| Crystal | Space group | System | Method | Electron affinity [eV] | experiment |
|---|---|---|---|---|---|
| InSe | R3m | sheet, 2 layers | HSE06+D3(BJ) | 4.3 | InSe (layered, R3m): electron affinity = 4.45 eV (few layers) |
| zinc-blende GaP | F-43m | (110) surface, 15.6 Å film | PBEsol | 4.3 | electron affinity = 3.45 eV (single crystal, (110) face, cleaved surface, approximate preliminary value, photoemission) |